DFT results

[r²SCAN] Be₆NiZn (R3̄m), (112̄0) facet, 3.7 Å film: average nearest-neighbour interatomic distance = 2.172 Å, film thickness (nucleus to nucleus) = 2.457 Å, min. internuclear distance = 2.105 Å
[HSE] Hf₅Zn (P4/mmm): DOS within ~0.4 eV of E_F = 0.787 states/eV per atom
[GGA-PBEsol] CsBeCl3 (C2/m): E_f = -1.79 eV/atom
[HSE] In₂GaP₂Sb (Imm2): atomic volume = 26.6 Å^3/atom
[HSE06+D3(BJ)] ordered W₀.₂Mo₀.₈SSe (Cm), nanosheet, 1 layer (remark: doubtful): EA = 3.98 eV
[r2SCAN+rVV10] double perovskite Ca₂CoTeO₆: maximum site-projected spin moment = 2.636 Bohr magnetons; vs lab value: ordered moment 2.37 μB (for Co, at 2.2 K, by neutron diffraction, on a powder)
[GGA-PBEsol] Ti₃Rh₄Au (R3̄m), (101̄0) facet, 3.8 Å film: vacuum work function = 4.31 eV
[MS0] ScZrN₂ (P4/mmm), W replacing Sc, 10% W: DOS within ~0.4 eV of E_F = 0.240 states/eV per atom
[r²SCAN] NiAu₃ (I4/mmm), Pd replacing Au (site 3 of 3), 8.33% Pd (remark: doubtful: the cells may be in different spin or electronic states, so their differences needn't come from the stated change): lattice parameter a = 3.979 Å, c = 15.87 Å, average bond length at the dopant site (12 nearest neighbors) = 2.798 Å, lattice volume change on a per-atom basis = -0.556 %
[r²SCAN] NbIr₃ (Pm3̄m), (311) facet, 7.0 Å film: average nearest-neighbour interatomic distance = 2.625 Å, film thickness (nucleus to nucleus) = 5.565 Å, min. internuclear distance = 2.608 Å
[MACE-MPA-0 (machine-learned potential)] Ta₃Nb₃PdPt (R3): atomic volume = 17.3 Å^3/atom
[HSE06+D3(BJ)] ordered GaSe₀.₇₅S₀.₂₅ (C2/m), nanosheet, 2 layers: EA = 3.62 eV
[MS1] Sr₃Ga₂O₆ (I4/mmm), (101) facet, 11.3 Å film: EA = 3.06 eV
[WC] MgCdZn6O8 (P3m1), neutral Zn vacancy (site 2 of 2), 32-atom cell, from the pure elements (remark: doubtful: it includes the strain energy of another functional's geometry): energy of formation = 6.09 eV
[r²SCAN] LaRhNiSi₂ (P4/nmm): E_f = -0.98 eV/atom
[r2SCAN+SOC] ordered Zr₀.₅Ti₀.₅PdCuAl (P4̄m2), vanadium replacing Ti, 1 in 4 (remark: doubtful: it includes the strain energy of another functional's geometry): ΔE_sub = 1.14 eV
[GW (G0W0 from HSE06)] ordered Rb₀.₅K₀.₅MnCl₃ (Cmmm): calculated bandgap energy = 4.99 eV
[PET-MAD-S 1.6 (machine-learned potential)] WInO₄ (Cmmm), neutral In antisite on the W site, 24-atom cell, from the pure elements: energy of formation = 0.32 eV
[SG4] CaSn₂Bi₂ (Cmcm), (001) facet, 4.6 Å film: calculated bandgap energy = 0.00 eV
[r2SCAN+D3(BJ)] ordered CdSe₀.₈Te₀.₂ (I4̄), (100) facet, 9.7 Å film: calculated bandgap energy = 1.34 eV; vs lab value: CdSe0.8Te0.2 (alloy, P63mc): band gap 1.56 eV (film, optical absorption)
[HSE] Au4Hf2ZrSn4 (Fmm2), In substituting for Sn (site 1 of 2), 1 in 12 (remark: doubtful: it includes the strain energy of another functional's geometry): ΔE_sub = 0.62 eV
[AK13] orthorhombic Ba₂SiO₄, vanadium replacing Si, 1 in 4: total magnetic moment per cell = 0.999 Bohr magnetons, maximum site-projected spin moment = 0.932 Bohr magnetons
[EV93] AuNi₃Sn₃ (Cm), (010) facet, 10.0 Å film: vacuum work function = 3.97 eV
[r²SCAN] LaNiGe3 (I4mm), Si substituting for Ge (5-fold site), 1 in 15: DOS within ~0.4 eV of E_F = 0.250 states/eV per atom
[optB88-vdW] Hf2Zr2CN (Cmmm), (100) surface, 15.1 Å film: DOS within ~0.2 eV of E_F = 0.640 states/eV per atom
[evGW0@r2SCAN] B20 RuSi: calculated largest gap near E_F = 0.425 eV, calculated electronic gap between occupied and empty levels = 0.425 eV; vs lab value: band gap 0.31 eV (activated resistivity)
[DFT-LDA] Hf₂Ni₃CuAl₂ (P3m1), (112̄0) facet, 6.1 Å film (remark: doubtful: it includes the strain energy of another functional's geometry): E_surf = 2.59 J m-2
[DFT-LDA] RuIr₃ (P4/mmm), neutral Ru vacancy, 32-atom cell, Ir-rich (remark: doubtful: it includes the strain energy of another functional's geometry): energy of formation = 3.28 eV
[r²SCAN] Ge₃N₄ (P31c), Cu replacing Ge (site 2 of 2), 1 in 12: ΔE_sub = 4.86 eV
[r²SCAN] chalcopyrite AgGaSe₂ (I4̄2d), Cu replacing Ga, 1 in 8 (remark: doubtful: the moment doesn't fit the electron count, so bands are partly filled on this k-mesh): total magnetic moment per cell = 1.192 Bohr magnetons, maximum site-projected spin moment = 0.206 Bohr magnetons
[r2SCAN+D3(BJ)-ATM] Ca₆YSe₈ (Fm3̄m), neutral Se vacancy (5-fold site), 30-atom cell: DOS within ~0.4 eV of E_F = 0.000 states/eV per atom
[r2SCAN+rVV10] CaMnF5 (C2/c) (remark: not the ground state): maximum site-projected spin moment = 3.408 Bohr magnetons